How well do first-principles methods describe TlMnAs3S6 (P31c)?

### Volume
| source | value | notes |
|---|---|---|
| r²SCAN | 24.69 Å³/atom | calculated |
| experiment | 23.61 Å³/atom | 294 K, diffraction |